Calculated properties

[r2SCAN+rVV10] tetragonal BaO₂ (I4/mmm, #139), (001) face, thickness t = 10.3 Å: γ_surf = 0.47 J/m^2
[r²SCAN] Sc3B2Al3N8 (Pm): mean separation ⟨d⟩ between boron and its 4 closest neighbors = 1.733 Å
[GGA-PBE] Co1 Ni1 Si4 (P4/nmm, #129), (100) face, thickness t = 7.5 Å: E_vac − E_F = 4.96 eV
[MACE-MPA-0 (machine-learned potential)] ordered Sn₀.₅Si₀.₅O₂ (P2₁/c, #14): cell volume per atom = 10.1 Å3/atom
[rev-vdW-DF2] Pt1 Si2 Zr1 (Pmn2₁, #31), (010) face, thickness t = 11.5 Å: electronic DOS in a window of about ±0.2 eV centered on the Fermi energy = 0.466 states/eV per atom
[vdW-DF2] Pb1 Se4 Sn3 (Pm3̄m, #221): compression modulus = 40 GPa
[LDA] rock-salt PbTe, (001) face, thickness t = 9.6 Å (remark: doubtful: it includes the strain energy of another functional's geometry): γ_surf = 0.37 J/m^2
[LDA] Bi2Sb2SeTe5 (Pm), sheet, 2 layers: electron effective mass = 0.08 m_0
[GGA-PBEsol] ordered MnS₀.₅Se₀.₅ (C2/m, #12), P atom occupying a Se lattice site, biaxially strained by +3.6% in the (112̄0) plane ({110} in cubic notation), substituted fraction 1/9 (remark: not the ground state): unit cell dimension a = 6.426 Å, lattice parameter b = 3.483 Å, c-axis length = 6.445 Å, mean distance between the dopant and its 6 nearest neighbours = 2.464 Å, volume change per atom = -0.848 %
[GGA-PBE] Hf3 N6 Nb2 Ti1 (C2/m, #12), (100) face, thickness t = 20.0 Å: theoretical energy gap = 0.00 eV
[GGA-PBE] Ba1 O6 Sr1 Zr2 (I4̄2m, #121): cell volume per atom = 14.7 Å3/atom
[vdW-DF-cx] alpha-SnO (P4/nmm, #129), 2D sheet, 1-layer: theoretical energy gap = 2.97 eV; vs experimental value: SnO (P4/nmm): optical gap = 4.2 eV (nanostructure, 1 layer, electron energy-loss onset)
[revPBE] Al3 As1 Ga2 P4 (Cm, #8), (010) face, thickness t = 7.8 Å (remark: doubtful: it includes the strain energy of another functional's geometry): γ_surf = 0.72 J/m^2
[LDA (VWN)] ordered Ta₁.₅Nb₁.₅Ga₂ (Amm2, #38), Sn atom occupying a Ga lattice site (site 1 of 3), Sn doping level: 25%: electronic DOS in a window of about ±0.4 eV centered on the Fermi energy = 0.410 states/eV per atom
[revTPSS] Ga1 In3 Se3 Te1, 2D sheet (remark: doubtful): conduction band minimum below the vacuum level = 3.98 eV
[GGA-PBEsol] ZrAs2 (Pnma), (010) surface, 3.6 Å film (remark: doubtful: it includes the strain energy of another functional's geometry): γ_surf = 1.15 J/m^2
[r²SCAN] ilmenite TiFeO₃, (0001) face, thickness t = 9.2 Å: average nearest-neighbor distance = 1.908 Å, z_max − z_min of the slab's atomic positions = 7.505 Å, shortest interatomic distance d_min = 1.873 Å
[GGA-PBE] S2 Sn1, Cl atom occupying a S lattice site in a sheet, 1 of 24 replaced: unit cell dimension a = 3.706 Å, separation of the outermost nuclei along the surface normal = 3.097 Å, mean distance between the dopant and its 3 nearest neighbours = 2.801 Å, areal strain based on area per atom = 0.642 %
[PBE+D3(BJ)] t-Te, (0001) face, thickness t = 6.0 Å: conduction band minimum below the vacuum level = 4.89 eV; vs experimental value: Te (P3121): electron affinity = 4.6 eV
[PET-MAD-S 1.6 (machine-learned potential)] O5 Ta1 V1 (P2₁/m, #11), (010) face, thickness t = 7.5 Å: γ_surf = 0.58 J/m^2
[PET-OMat-S (machine-learned potential)] Se5 Ta2 (Pmmn, #59), 2D sheet, 1-layer (remark: doubtful: it includes the strain energy of another functional's geometry): enthalpy of formation = -0.47 eV atom⁻¹
[GGA-PBEsol] Li, (0001) surface slab, thickness ~10 Å, Ag replacing the outermost Li atoms: E_vac − E_F = 4.05 eV
[GGA-PBE] monoclinic CoSb₂ (P2₁/c, #14): enthalpy of formation = -0.17 eV atom⁻¹; vs experimental value: formation enthalpy = -0.188 eV/atom (single crystal, 298 K)
[GGA-PBEsol] Al1 O4 Ta1 (C2/m, #12), neutral Al monovacancy, supercell of 36 atoms: total spin magnetic moment of the cell = 2.999 μB, largest atomic spin magnetic moment = 0.365 μB